First-principles data

We ran HSE on BaCHF₂ (No. 147) and found that its calculated direct gap E_g^dir is 4.99 eV and its calculated band gap in the presence of spin-orbit coupling is 4.98 eV.
We ran r²SCAN+rVV10 on Sr₂Ca₂Be₃(SO₄)F₁₂ (No. 115) and found that its shear modulus is 23 GPa and its Young's modulus is 63 GPa.
We ran r²SCAN on Ru₂Ir₂Si₃P (No. 14) and found that its formation energy is -0.7 eV/atom.
We ran r²SCAN on Co₁₂Ir₂₃Zn₁₃ (No. 156) (remark: the magnetic order is undecided) and found that its magnetization M is 0.0 μB per atom.
When CoThO₃ (No. 62) is calculated with r²SCAN+U, the shear modulus is 63 GPa and the Young's modulus is 168 GPa.
When Pd₂W₄O₁₁Te₂ (No. 139) is calculated with r²SCAN (remark: the magnetic order is undecided), the magnetization M is 0.0 μB per atom.
We ran r²SCAN+rVV10 on SrCa(SO4)2 (Amm2) and found that its K_0 is 66 GPa.
When the (0001) surface plane of Hf₂Zr₂Tl₂C₃ (No. 164) (slab: large) is calculated with BEEF-vdW, on RPBE's structures, the BEEF-vdW oxygen adsorption energy E_ads is 1.25 eV.
When the (021) surface plane of GeSiB₅ (No. 5) is calculated with GGA-PBEsol (remark: may be polar), the specific surface energy is 2.5 J/m2.
We ran r²SCAN on Nb3Te (Pm-3n) and found that its magnetization M is 0.0 μB per atom.
We ran rev-vdW-DF2 on BiCuS₂ (No. 62) and found that its cell volume per atom is 22 Å3/atom. In experiments on it, the volume is 21.81 Å³/atom (diffraction).
When CuAlS₂ (No. 26) is calculated with r²SCAN+rVV10, the formation energy is -1.0 eV/atom.
When the (0001) surface of BiGeSe2I (R3m) is calculated with r²SCAN+D4, the specific surface energy is 0.1 J/m2.
When GaTi₄Ge₃Te₄ (No. 111) is calculated with r²SCAN, the formation energy is -0.6 eV/atom.
When the (101̄0) surface plane of MoO₃ (No. 176) is calculated with r²SCAN, the specific surface energy is 0.2 J/m2.
When a neutral S vacancy in NaSr4SnSe2S2 (P2/c) (S-rich) is calculated with r²SCAN, the formation energy E_f is 4.9 eV.
We ran r²SCAN+U on BaSr₁₁Fe₈O₂₄ (No. 99) and found that its cell volume per atom is 14 Å3/atom.
We ran HSE on Cd₉Te₇Se₂ (No. 22) and found that its calculated band-gap energy is 1.5 eV.
When GaVI₂Cl (No. 63) is calculated with r²SCAN+rVV10, the electron density-of-states effective mass is 2.51 m₀, the hole DOS mass is 1.46 m₀, the closest approach in energy of the next band to the lowest conduction band in the vicinity of the CBM is 0.07 eV, the lightest principal electron mass is 1.57 m₀, the electron effective mass in the heaviest direction is 2.47 m₀ and the abs(E_c↑ − E_c↓) is 0.50 eV.
We ran HSE on Mg₂NiZn₂Ge (No. 12) and found that its calculated band-gap energy is 0.0 eV.
When Mg₂Mo₂C (No. 164) is calculated with r²SCAN-L, the cell volume per atom is 16 Å3/atom.
When the (001) surface plane of CsKLiCuTe₂ (No. 115) is calculated with HSE06, as a correction to r²SCAN, the ionisation energy calculated with HSE06 is 1.80 eV and the EA (HSE06) is -0.22 eV.
We ran r²SCAN on the (105) surface plane of NiCu₂Zn₂ (No. 139) (no spin) and found that its E_vac − E_F is 4.8 eV.
When the (110) surface plane of IrPdGa₂ (No. 225) is calculated with r²SCAN, the E_vac − E_F is 4.9 eV.